Simulation summary

## D022 titanium trialuminide, -1% uniaxial strain along [110]
MACE-MPA-0 (machine-learned potential) results
atomic volume: 15.5 Å3/atom

## rhombohedral copper aluminum diselenide (R-3m, No. 166)
PBE+U results
atomic volume: 22.7 Å3/atom
measured: CuAlSe2 (I-42d): volume 21.54 Å³/atom (diffraction)

## trigonal Ni2Ga3 (P-3m1, No. 164), +2% biaxial strain in the (0001) plane
PBEsol results
atomic volume: 13.9 Å3/atom
measured: unstrained Ni2Ga3 (P-3m1): volume 13.89 Å³/atom (diffraction)

## breithauptite (nickel antimonide)
SCAN results
atomic volume: 16.8 Å3/atom
measured: volume 17.28 Å³/atom (diffraction)

## ScAlN2 (P3m1), -1.2% biaxial strain in the (0001) plane
PBEsol results
atomic volume: 12.2 Å3/atom

## trigonal AlBP2 (P3m1, No. 156), -3% uniaxial strain along [1-100]
PBE results
atomic volume: 15.8 Å3/atom

## TiGeO4 (Cmmm)
SevenNet-0 (machine-learned potential) results
atomic volume: 10.3 Å3/atom

## hcp rhenium (P6_3/mmc, No. 194), at 2 GPa
PBE results
atomic volume: 14.9 Å3/atom
measured: Re (P63/mmc) at ambient pressure: volume 14.71 Å³/atom (diffraction)

## antifluorite Rb2S (Fm-3m)
revPBE+D3(BJ) results
atomic volume: 39.4 Å3/atom
measured: volume 37.31 Å³/atom (diffraction)

## monoclinic AlBN2 (Cm, No. 8), +0.5% biaxial strain in the (001) plane
rev-vdW-DF2 results
atomic volume: 9.2 Å3/atom

## TaGa3 (I4/mmm)
PBE results
atomic volume: 16.2 Å3/atom
measured: volume 16.05 Å³/atom (diffraction)

## cubic cadmium telluride
LDA results
atomic volume: 32.6 Å3/atom
measured: volume 34.01 Å³/atom (diffraction)